Calculated properties

When a sheet of HfSSe (C2/m) (1 layer) is calculated with DFT-LDA, the hole mass (harmonic mean over directions) is 0.179 m_e.
When monoclinic Bi4Te3SSe2 (Pm) is calculated with PBE+D3(BJ), the mean distance from Te to its 3 nearest neighbours is 3.148 Å and the mean distance from S to its 3 nearest neighbours is 2.773 Å.
We ran PBE0@PBE on tetragonal Sr2GaTaO6 (I4/m) and found that its computed band gap is 6.71 eV.
We ran mBJ on phosphorus at the oxygen position (next to 1 Ge, 1 Si and 1 Sn) in orthorhombic Sn2SiGeO8 (Immm) (site fraction 1/16) and found that its computed widest gap near the Fermi level is 1.800 eV and its computed gap between filled and empty levels is 1.800 eV.
We ran DFT (PBEsol) on orthorhombic Hg2Zn3S4Se (Imm2) and found that its lowest optical phonon at the zone centre (negative if imaginary) is 24.37 cm⁻¹.
When ε-GaTe is calculated with PBE+D3(BJ), the computed smallest direct gap is 0.450 eV. As measured, GaTe (P63/mmc) has a smallest direct gap of 1.45 eV (film, optical transmission).
When the (110) surface of fluorite-type CoSi2 (Fm-3m) (5.7 Å film) is calculated with DFT (PBE), the work function is 4.87 eV. As measured, CoSi2 (Fm-3m) has a work function of 4.77 eV (photoemission in ultrahigh vacuum).
We ran DFT (PBEsol) on neutral antisite gallium on the scandium sublattice in orthorhombic ScTaPt2Ga2 (Pmc2_1) (supercell size: 24 atoms) and found that its density of states within about 0.4 eV of the Fermi level is 0.592 states/eV per atom.
When the (100) surface of orthorhombic Pt2GaSb (Pmn2_1) (7.6 Å thick) is calculated with DFT (PBEsol), the surface energy is 1.19 J/m².
We ran DFT (r2SCAN) on orthorhombic Ni2GeSi (Pmc2_1) and found that its density of states within about 0.2 eV of the Fermi level is 0.287 states/eV per atom.
When a neutral native aluminum interstitial in hexagonal close-packed Al (supercell size: 48 atoms) is calculated with DFT (PBEsol), the largest shift of a host atom is 1.377 Å.
When the (100) surface of rhombohedral Hf5C2N3 (R-3m) (5.6 Å thick) is calculated with DFT (PBE), the surface energy is 3.44 J/m².
We ran DFT-LDA on rhombohedral TiRuO3 (R3c) and found that its hole mass (harmonic mean over directions) is 0.744 m_e.
We ran DFT (r2SCAN) on tetragonal RbAgF3 (I4/mcm) and found that its energy of formation is -2.09 eV per atom.
We ran DFT (PBEsol) on the (110) surface of face-centered cubic Co (7.5 Å thick) and found that its density of states within about 0.2 eV of the Fermi level is 1.118 states/eV per atom, its spin polarisation near the Fermi level is -73.89 % and its largest spin moment on one atom is 1.872 μB.
When the (110) surface of orthorhombic In2TeS (Pmn2_1) (7.8 Å thick) is calculated with PBE0@PBE, the computed band gap is 1.92 eV.
We ran MACE-MPA-0 (machine-learned potential) on the (001) surface of KSbS2 (C2/c) (11.9 Å film) and found that its surface energy is 0.11 J/m².
When neutral antisite magnesium on the titanium sublattice in rhombohedral MgB2TiO6 (R-3) (supercell size: 40 atoms) is calculated with vdW-DF-C09 (remark: doubtful: a missing or small moment may come from starting with too little spin, or none), the net spin moment of the cell is 0.000 μB and the largest spin moment on one atom is 0.000 μB.
When the (001) surface of AgReO4 (I41/a) (11.3 Å film) is calculated with DFT (PBEsol), the electron affinity is 5.13 eV.
We ran DFT (PBEsol) on the (11-20) surface of hexagonal ZrWC2 (P-6m2) (4.6 Å thick) and found that its work function is 3.86 eV.
When GeSiCSn (R3m) is calculated with optB86b-vdW, the density of states within about 0.2 eV of the Fermi level is 0.048 states/eV per atom.
We ran PBE+D3(BJ) on BiTeI (P3m1) and found that its mean electron mass is 0.32 electron masses.
We ran SevenNet-0 (machine-learned potential) on trigonal Li2F (P-3m1) and found that its energy of formation is -1.82 eV per atom.
When rhombohedral Ge3C (R3m) is calculated with DFT (PBEsol), the lowest optical phonon at the zone centre (negative if imaginary) is 76.30 cm⁻¹.
When a neutral Al vacancy (next to 2 As and 2 P) in Al3PAs2 (Imm2) (30-atom cell, from the pure elements) is calculated with PBE+D3 (remark: doubtful: it includes the strain energy of another functional's geometry), the defect formation energy is 4.69 eV.
We ran DFT (PBEsol) on MnFeNi (I4mm) (remark: doubtful) and found that its density of states within about 0.2 eV of the Fermi level is 1.195 states/eV per atom, its mean Fermi velocity is 2.699 10⁵ m/s, its spin polarisation near the Fermi level is -15.04 % and its largest spin moment on one atom is 1.747 μB.
We ran DFT (PBE) on Ag substituting for Zn (site 5 of 5) in MgZn5O6 (Cm) (1 in 15) and found that its computed widest gap near the Fermi level is 0.758 eV and its computed gap between filled and empty levels is 0.000 eV.
When the (11-20) surface of rhombohedral In4NPAs2 (R3m) (10.2 Å thick) is calculated with DFT (PBEsol), the ionization potential is 5.00 eV.
We ran DFT (PBE) on the (100) surface of monoclinic CoMoGe2 (P2_1) (9.6 Å thick) (remark: doubtful: it includes the strain energy of another functional's geometry) and found that its surface energy is 1.65 J/m².
When the (001) surface of orthorhombic SrZrO3 (Pnma) (8.6 Å thick) is calculated with DFT (r2SCAN), the computed band gap is 4.04 eV.
When the (10-10) surface of hexagonal-diamond Ge (H-capped slab of thickness 13.9 Å) is calculated with DFT (PBE), the ionization potential is 4.21 eV.
We ran DFT (r2SCAN) on the (010) surface of Sc2TiSiO7 (Cm) (8.7 Å film) and found that its surface energy is 1.38 J/m².